Calculated properties

tetragonal lead(II,IV) oxide; DFT (PBEsol); lattice constant a: 8.844 Å; lattice constant c: 6.679 Å [experiment: a = 8.788, c = 6.551 Å]
praseodymium lutetium selenide (PrLuSe3) in Cmcm; BEEF-vdW; lattice constant a: 4.069 Å; lattice constant b: 13.244 Å; lattice constant c: 10.050 Å [experiment: a = 4.005, b = 12.996, c = 9.865 Å (193 K, diffraction, on the paper's own axes)]
AuCu3-type LuPt3; PBE+D3; lattice constant a: 4.036 Å [experiment: a = 4.027 Å (diffraction)]
L12 ErPt3; optB86b-vdW; lattice constant a: 4.070 Å [experiment: a = 4.05 Å (ordered Cu3Au type)]
beta-Na2S2 in P63/mmc; DFT (PBE); lattice constant a: 4.514 Å; lattice constant c: 10.301 Å [experiment: a = 4.494, c = 10.228 Å (X-ray rotation and powder photographs)]
rhenium boride (Re3B) in Cmcm; B3LYP; lattice constant a: 2.908 Å; lattice constant b: 9.384 Å; lattice constant c: 7.399 Å [experiment: a = 2.89, b = 9.313, c = 7.258 Å (diffraction, on the paper's own axes)]
gamma-germanium(IV) nitride; DFT (PBE); lattice constant a: 8.313 Å [experiment: a = 8.213 Å (powder, X-ray diffraction)]
zirconium tungstate (ZrW2O8) in P2_13; r2SCAN0; lattice constant a: 9.158 Å [experiment: a = 9.159 Å (cubic)]
potassium magnesium carbonate (K2Mg(CO3)2) in R-3m; optB88-vdW; lattice constant a: 5.178 Å; lattice constant c: 17.085 Å [experiment: a = 5.155, c = 17.31 Å (298 K, synchrotron powder XRD)]
eitelite C2MgNa2O6; revPBE; lattice constant a: 5.052 Å; lattice constant c: 17.083 Å [experiment: a = 4.946, c = 16.422 Å (diffraction)]
lutetium nickel borocarbide (LuNi2B2C) in I4/mmm; DFT-LDA; lattice constant a: 3.395 Å; lattice constant c: 10.367 Å [experiment: a = 3.472 Å (298 K)]
wurtzite AlN in P63mc; revTPSS; lattice constant a: 3.117 Å; lattice constant c: 4.994 Å [experiment: a = 3.111, c = 4.979 Å (wurtzite)]
beryllium (Be) in P6_3/mmc; r2SCAN+D4; lattice constant a: 2.256 Å; lattice constant c: 3.564 Å [experiment: a = 2.27, c = 3.59 Å (hexagonal)]
YIG garnet; r2SCAN+rVV10; lattice constant a: 12.317 Å [experiment: a = 12.376 Å (garnet, 0 K)]
haydeeite (Cl2Cu3H6MgO6); r2SCAN+D3; lattice constant a: 6.198 Å; lattice constant c: 5.706 Å [experiment: a = 6.273, c = 5.747 Å (293 K, diffraction)]
orthorhombic As2BaZn2; rVV10; lattice constant a: 10.152 Å; lattice constant b: 4.315 Å; lattice constant c: 11.047 Å [experiment: a = 10.01, b = 4.246, c = 10.91 Å (diffraction, on the paper's own axes)]
potassium peroxide (K2O2) in Cmce; r2SCAN+D3; lattice constant a: 6.663 Å; lattice constant b: 6.912 Å; lattice constant c: 6.399 Å [experiment: a = 6.736, b = 7.001, c = 6.479 Å (diffraction, on the paper's own axes)]
cesium silver telluride (CsAg5Te3) in P4_2/mnm; r2SCANh; lattice constant a: 14.813 Å; lattice constant c: 4.610 Å [experiment: a = 14.67, c = 4.6 Å]
CeIn3 intermetallic in Pm-3m; DFT (r2SCAN); lattice constant a: 4.697 Å [experiment: a = 4.68 Å (AuCu3 type)]
barium europium zinc oxide (BaEu2ZnO5) in Pnma; r2SCAN+D3; lattice constant a: 12.483 Å; lattice constant b: 5.760 Å; lattice constant c: 7.168 Å [experiment: a = 7.179, b = 12.536, c = 5.791 Å (orthorhombic green phase (BaY2CuO5 type), (Pbnm setting, x-ray powder Rietveld refinement, on the paper's own axes)]
Cs in Im-3m; vdW-DF3-opt2; lattice constant a: 5.935 Å [experiment: a = 6.141 Å (bcc)]
Cd12Ge17B8O58 in P-4; DFT (r2SCAN); lattice constant a: 14.982 Å; lattice constant c: 4.715 Å [experiment: a = 14.928, c = 4.697 Å (293 K, diffraction)]
orthorhombic ruthenium sesquisilicide; AM05; lattice constant a: 10.988 Å; lattice constant b: 8.928 Å; lattice constant c: 5.504 Å [experiment: a = 10.991, b = 8.905, c = 5.495 Å (diffraction, on the paper's own axes)]
Ca2Fe2O5 in Pnma; revTPSS; lattice constant a: 5.424 Å; lattice constant b: 14.730 Å; lattice constant c: 5.580 Å [experiment: a = 5.429, b = 14.771, c = 5.559 Å (diffraction, on the paper's own axes)]